First-principles data

At the r²SCAN+rVV10 level, InGa4Sb5 in R3m shows a bulk modulus B of 53 GPa.
At the r2SCAN level, TiIrZn2 in No. 59 shows a bulk modulus B of 167 GPa.
At the r²SCAN+U level, Li2Mn3F8 in No. 212 shows a bulk modulus B of 47 GPa.
At the r²SCAN+rVV10 level, Ag4SnTe5 in No. 82 shows a bulk modulus B of 47 GPa.
According to r2SCAN, paramontroseite VO2 in Pnma has a bulk modulus B of 90 GPa. As measured, VO2 (monoclinic M1, P21/c) has a bulk modulus of 213 GPa (300 K, high-pressure powder XRD).
According to r2SCAN, ScRuAl in No. 63 has a bulk modulus B of 140 GPa.
According to r²SCAN+rVV10, NdSb3Se6 in No. 11 has a bulk modulus B of 32 GPa.
According to r²SCAN+U, Cu23NiO24 in P-1 has a bulk modulus B of 165 GPa.
At the r²SCAN+rVV10 level, CaHfN2 in R-3m shows a bulk modulus B of 185 GPa.
According to r²SCAN+rVV10, yttrium orthoborate (YBO3) in No. 62 has a bulk modulus B of 134 GPa. Experiment gives YBO3 (monoclinic pseudo-vaterite, C2/c) a bulk modulus of 164 GPa (high-pressure powder XRD).
At the r²SCAN+rVV10 level, monoclinic strontium monoaluminate shows a bulk modulus B of 88 GPa.
At the r2SCAN level, Cu3Te2 in No. 11 shows a bulk modulus B of 50 GPa.